Calculations on BaSrIn2Se5 (space group #29) with r2SCAN yield a volume of 31.0 Å³/atom.
With r2SCAN, we obtain for Sc3Pt3SiP2 (space group #189) a volume of 15.8 Å³/atom.
With r2SCAN, we obtain for Ga2AlB3 (space group #2) (no spin) a volume of 12.4 Å³/atom.
Calculations on AuGeAs (space group #160) (no spin) with r2SCAN+rVV10 yield a volume of 23.7 Å³/atom.
Calculations on Sr4CaSi2 (space group #55) with r2SCAN yield a volume of 35.2 Å³/atom.
With r2SCAN, we obtain for HfMo2Mn (space group #5) a volume of 17.0 Å³/atom.
With r2SCAN, we obtain for C16 Zr2Fe a volume of 19.0 Å³/atom. In experiments on Zr2Fe (I4/mcm), the volume is 19.01 Å³/atom (diffraction).
Calculations on TiNb3C4 (space group Cmmm) with r2SCAN yield a volume of 11.0 Å³/atom.